Crystal; Symmetry; System; Functional; Remark; Result; measured
hexagonal tungsten mononitride; P-6m2; -; r²SCAN; -; "mean density of states in a window of roughly ±0.2 eV centred on EF 0.500 states/eV per atom; average vF 7.247 10⁵ m/s"; -
Ag1 Cu1 Ni4 Sn2; R-3m; +2.25% uniaxial strain along [0001], other dimensions held; PBEsol; -; "mean density of states in a window of roughly ±0.2 eV centred on EF 0.534 states/eV per atom; energy relative to the unstrained structure 4.836 meV atom⁻¹; uniaxial stress (tension positive) 5.193 GPa"; -
Co1 Pt1 Si4; P4/mmm; -; PBEsol; -; mean density of states in a window of roughly ±0.2 eV centred on EF 0.216 states/eV per atom; -
mercury(I) nitrate; R3m; -; PBE+D3; -; mean density of states in a window of roughly ±0.2 eV centred on EF 0.246 states/eV per atom; -
Ag1 Ge2 La2 Pt1; P-6m2; -; PBEsol; -; mean density of states in a window of roughly ±0.2 eV centred on EF 0.607 states/eV per atom; -
HgAlO2; R-3m; -; r²SCAN; -; "mean density of states in a window of roughly ±0.2 eV centred on EF 0.360 states/eV per atom; average vF 3.714 10⁵ m/s"; -
Ga4 Li2 Pt1 Rh1; R-3m; -1% biaxial strain in the (0001) plane; PBE; -; "mean density of states in a window of roughly ±0.2 eV centred on EF 0.331 states/eV per atom; energy relative to the unstrained structure 2.046 meV atom⁻¹; avg. in-plane stress (+ = tension) -2.080 GPa"; -
I2 In1 Nb1 P2; P2/m; -; LDA; -; mean density of states in a window of roughly ±0.2 eV centred on EF 0.557 states/eV per atom; -
Se1 Te1 Zr1; R3m; -; PBE; doubtful; mean density of states in a window of roughly ±0.2 eV centred on EF 0.291 states/eV per atom; -
Pd3Cd3Al2; Pmm2; -; r²SCAN; -; mean density of states in a window of roughly ±0.2 eV centred on EF 0.317 states/eV per atom; -
N4 Ti3 Zr1; C2/m; -; TPSS; -; mean density of states in a window of roughly ±0.2 eV centred on EF 0.415 states/eV per atom; -
MnFeCo; I4mm; -; PBEsol; doubtful; "mean density of states in a window of roughly ±0.2 eV centred on EF 1.488 states/eV per atom; average vF 2.554 10⁵ m/s; electron spin polarization in an energy window around EF -26.41 %; largest local magnetic moment (spin contribution) 1.766 μ_B"; -
V2Se5; I4/mmm; -; PBE; -; mean density of states in a window of roughly ±0.2 eV centred on EF 0.778 states/eV per atom; -
C1 Nb1 Zr1; P2/m; on the lattice of TaNbC; SCAN; -; mean density of states in a window of roughly ±0.2 eV centred on EF 0.615 states/eV per atom; -
silver antimony diselenide; R-3m; -; LDA; doubtful; mean density of states in a window of roughly ±0.2 eV centred on EF 0.135 states/eV per atom; -
rhombohedral elemental antimony; -; +2% biaxial strain in the (0001) plane; PBEsol+D3(BJ); doubtful; mean density of states in a window of roughly ±0.2 eV centred on EF 0.086 states/eV per atom; -
diplatinum silicide; P63/mmc; -; WC; -; mean density of states in a window of roughly ±0.2 eV centred on EF 0.375 states/eV per atom; -
Fe3Zn; Fm-3m; at 5 GPa; PBEsol; -; "mean density of states in a window of roughly ±0.2 eV centred on EF 1.046 states/eV per atom; average vF 2.012 10⁵ m/s; electron spin polarization in an energy window around EF -56.16 %; largest local magnetic moment (spin contribution) 2.255 μ_B"; -
Ge1 Hg1 N1 P1; P-6m2; -; r2SCAN+rVV10; doubtful: the k-mesh, or the interpolation on it, may be too coarse; "mean density of states in a window of roughly ±0.2 eV centred on EF 0.815 states/eV per atom; average vF 3.243 10⁵ m/s"; -
TiW2; Fmmm; -; PBEsol; -; "mean density of states in a window of roughly ±0.2 eV centred on EF 0.981 states/eV per atom; average vF 4.613 10⁵ m/s"; -
Mo1 S6 Ta1 Zr1; -; freestanding sheet; r²SCAN; -; "mean density of states in a window of roughly ±0.2 eV centred on EF 0.283 states/eV per atom; electron spin polarization in an energy window around EF 11.12 %; largest local magnetic moment (spin contribution) 1.827 μ_B"; -
CaCoOS; Cmcm; -; PBE; -; "mean density of states in a window of roughly ±0.2 eV centred on EF 0.589 states/eV per atom; largest local magnetic moment (spin contribution) 2.075 μ_B"; CaCoOS (P63mc): ordered moment 2.72 μB (for Co, 8 K, neutron powder diffraction)
L12 Au3Cu; -; +2% uniaxial strain along [001], other dimensions held; r²SCAN; doubtful; mean density of states in a window of roughly ±0.2 eV centred on EF 0.321 states/eV per atom; -
Ni; Fm-3m; -; SCAN; -; "mean density of states in a window of roughly ±0.2 eV centred on EF 1.107 states/eV per atom; average vF 3.848 10⁵ m/s; electron spin polarization in an energy window around EF -75.47 %; largest local magnetic moment (spin contribution) 0.886 μ_B"; ordered moment 0.62 μB (for Ni, neutron scattering)